According to GGA-PBE, CdS [P6<sub>3</sub>mc, No. 186] has a V/N of 26.1 A^3/atom. Experiment gives CdS (F-43m) a volume of 24.81 Å³/atom (diffraction).

According to PET-MAD-S 1.6 (machine-learned potential), NiAs-type TiAs (under biaxial strain of +1.6% in the (0001) plane) has a V/N of 18.1 A^3/atom.